Simulation summary

We ran PBEsol on Cu4Ni2SiGeO10 in Cm, No. 8 (remark: doubtful) and found that its volume is 11.4 Å³/atom.
We ran PET-OMat-S (machine-learned potential) on HfSc5Rh4In6 in Amm2, No. 38 and found that its volume is 20.1 Å³/atom.
We ran PBEsol on Rh7Ge in Pmm2, No. 25 and found that its volume is 13.7 Å³/atom.
When SnO2 (P42/mnm) is measured, the volume is 11.92 Å³/atom (diffraction). We ran vdW-DF3-opt1 on pyrite-type SnO2 in Pa-3, No. 205 and found that its volume is 11.2 Å³/atom.
When CoMgIn3 in Pm-3m, No. 221 is calculated with HSE06, the volume is 23.8 Å³/atom.
We ran PBEsol on PuPd2Si2 in I4/mmm, No. 139 (remark: not the ground state) and found that its volume is 16.6 Å³/atom.
We ran HSE06 on In2SnBr2I2 in C2/m and found that its volume is 39.2 Å³/atom.
We ran PBEsol on YTe2 in C2/m, No. 12 and found that its volume is 29.2 Å³/atom.